Computed values

CoCs2Mn2S4 [C222]; r²SCAN; volume: 25.9 Å^3/atom
Br3H4NSe2 [C2]; r²SCAN; volume: 24.9 Å^3/atom
Ac2MnO6Pt [P21/c]; r2SCAN+U; volume: 13.5 Å^3/atom
FeAs (iron arsenide) [P63/mmc]; r²SCAN; volume: 15.1 Å^3/atom; vs lab value: FeAs (Pnma): volume = 13.82 Å³/atom (diffraction)
Li2BeF4 (FLiBe) [I-42m]; HSEsol; volume: 10.6 Å^3/atom; vs lab value: Li2BeF4 (R-3): volume = 10.82 Å³/atom (diffraction)
Rb2NaYH6 [Fm-3m]; GGA-PBE; volume: 18.9 Å^3/atom
BaC2CdO6 [R-3c]; r²SCAN; volume: 13.9 Å^3/atom
Rb3Y3Te2S4 [P-3m1]; r2SCAN+rVV10; volume: 30.0 Å^3/atom
S4SrY2 [Pnma]; r2SCANh; volume: 24.6 Å^3/atom
chalcopyrite MgSiP2 [I-42d]; HSE; volume: 20.8 Å^3/atom; vs lab value: volume = 20.65 Å³/atom (diffraction)
Mg2RhH6 [Fm-3m]; r²SCAN; volume: 7.9 Å^3/atom
BaI4Sr [P21/c]; HSEsol; volume: 43.0 Å^3/atom
Ba6MgO2Sn [Fm-3m]; r2SCAN+rVV10; volume: 33.2 Å^3/atom
Be2F5Rb [R3]; r²SCAN; volume: 14.1 Å^3/atom; vs lab value: Be2F5Rb (P1): volume = 14.31 Å³/atom (diffraction)
BiS2Sb2 [C2/m]; r2SCAN+D4; volume: 27.8 Å^3/atom
BeP2O5F2 [I213]; r²SCAN; volume: 28.4 Å^3/atom
Zn2P2S6 (zinc phosphorus trisulfide) [C2/m]; r²SCAN; volume: 20.8 Å^3/atom
AsCu2Rb [I41/amd]; HSE; volume: 28.3 Å^3/atom
BiF6Tl [R-3]; r²SCAN; volume: 16.6 Å^3/atom
Al3C3Cr4Sc2 [C2/m]; r²SCAN; volume: 12.7 Å^3/atom
FrCsSe2 [Imm2]; r²SCAN; volume: 50.3 Å^3/atom
CsGdO5Rb6 [R3]; GGA-PBE; volume: 28.5 Å^3/atom
LaNSZn [P63mc]; r2SCAN+rVV10; volume: 19.2 Å^3/atom
SrSi7P10 [P1]; r²SCAN; volume: 20.4 Å^3/atom
Gd2Ge3Zn6 [P-62m]; r²SCAN; volume: 18.0 Å^3/atom; vs lab value: volume = 18.29 Å³/atom (diffraction)
CdGeI4 [C2/m]; r2SCAN+D4; volume: 36.5 Å^3/atom
Au3BiBr2I4 [P-1]; r2SCAN+rVV10; volume: 35.4 Å^3/atom
Hg2Si5O12 [P-4]; GGA-PBE; volume: 32.7 Å^3/atom
AuKTe [P63/mmc]; GGA-PBE; volume: 32.9 Å^3/atom; vs lab value: volume = 30.36 Å³/atom (diffraction)
AgUF6 [P42/mcm]; r2SCAN+U; volume: 15.0 Å^3/atom
BeMnSi [P4/nmm]; r2SCAN+rVV10; volume: 11.1 Å^3/atom
KMo3S3 [P63/m]; r²SCAN; volume: 21.5 Å^3/atom